First-principles data

compound, space group, case, experiment, theory, calculated band gap E_g [eV]
LaLuO3, P3m1, at 16 GPa, "LaLuO3 (Pnma): optical gap 5.6 eV (at an unstated temperature, on a single crystal)", PBE0@PBE, 6.86
Mg₂GeO₂Se₂, "Cm, monoclinic", -1.5% uniaxial deformation along [010], -, HSE06@PBE, 1.57
TaNbAl₆, "C2, monoclinic", -, -, PBEsol, 0.00
TiTaMo₄, "P2/m, monoclinic", biaxially strained by +0.75% in the (001) plane, -, LDA, 0.00
Ga3AlN4, Pm, -1% biaxial strain in the (001) plane, "Ga3AlN4 (alloy, P63mc): band gap 3.95 eV (film, 106 nm, 300 K, spectroscopic ellipsometry)", RPBE, 2.40
Y2GeSiO7, Cm, -0.5% uniaxial strain along [001], -, PBE, 4.40
GaVS₄, "Cmcm, orthorhombic", biaxially strained by +1.6% in the (001) plane, -, PBE, 0.55
ZrRuC, P-62m, -, -, r2SCAN, 0.00
ZrSSe, "P3m1, trigonal", -, "ZrSSe (P-3m1): band gap 1.46 eV (single crystal, n-type, approximate)", HSE03, 0.56
o-HfO₂, "Pca2₁, orthorhombic", -, "HfO2 (monoclinic, P21/c): band gap 5.7 eV", HSE06@PBE, 6.30
Ga₂AlN₃, "P3m1, trigonal", "+2.4% strain along the [0001] axis, no transverse cell relaxation", "Ga2AlN3 (alloy, P63mc): band gap 4.09 eV (film, photoluminescence peak)", PBE0@PBE, 4.02
WMoSi₄, "C2/m, monoclinic", [001]–[010] shear strain: +4.5%, -, revTPSS, 0.00